Computed values

Formula & Space group & Case & Method & Remark & Result & experiment \\
\hline
orthorhombic Pb$_{4}$Se$_{2}$STe & Cmmm & - & GFN1-xTB (tight binding) & - & mean atomic volume 26.1 A^3/atom & - \\
monoclinic Ca$_{2}$Sn$_{3}$Al & Cm & - & r2SCAN+SOC & - & mean density of states in a window of roughly ±0.2 eV centred on E$_{F}$ 0.458 states/eV per atom & - \\
2H delafossite silver aluminate & - & +1.5% strain applied along the [1$\bar{1}$00] axis & DFT-PBEsol & - & mean atomic volume 11.1 A^3/atom & unstrained AgAlO2 (P63/mmc): volume 11.09 Å³/atom (diffraction) \\
rhombohedral KLuIn$_{2}$Br$_{6}$ & R3 & - & r2SCAN+rVV10 & doubtful: it relaxed to a cell whose proportions differ from the given one's by over 8% & ΔE$_{f}$ -1.68 eV/atom & - \\
FeMn4Ge3 & P4/mmm & - & DFT-HSE06 & - & mean density of states in a window of roughly ±0.2 eV centred on E$_{F}$ 0.440 states/eV per atom; spin polarisation near the Fermi level -44.28 %; highest spin moment of any atom 4.409 μB & - \\
stannite copper cadmium tin selenide & - & +3% strain applied along the [001] axis & PET-MAD-S 1.6 (machine-learned potential) & - & mean atomic volume 24.7 A^3/atom & unstrained Cu2CdSnSe4 (I-42m): volume 24.26 Å³/atom (diffraction) \\
TiMoS3Se & P3m1 & - & r2SCAN+D3(BJ) & without LO-TO splitting & highest-frequency Γ mode without LO–TO splitting 428 1/cm & - \\
orthorhombic Rb$_{2}$ZnI$_{3}$Cl & Immm & - & DFT-PBEsol & without LO-TO splitting & highest-frequency Γ mode without LO–TO splitting 148 1/cm & - \\
orthorhombic Ni$_{2}$S & Cmcm & with the lattice vectors of Ni$_{2}$Se & r2SCAN+rVV10 & - & mean density of states in a window of roughly ±0.2 eV centred on E$_{F}$ 0.928 states/eV per atom & - \\
cubic Fe$_{2}$Co & Fd$\bar{3}$m & with the lattice vectors of Fe$_{2}$Pd & DFT-HSE06 & doubtful; without LO-TO splitting & highest-frequency Γ mode without LO–TO splitting 419 1/cm & - \\
cubic lead diselenide & Pa$\bar{3}$ & +2.4% (111) biaxial strain, out-of-plane dimension fixed & DFT-r2SCAN & without LO-TO splitting & highest-frequency Γ mode without LO–TO splitting 265 1/cm & - \\
tetragonal BaSe$_{2}$S & P$\bar{4}$2$_{1}$m & -2% strain applied along the [100] axis & HISS & without LO-TO splitting & highest-frequency Γ mode without LO–TO splitting 418 1/cm & - \\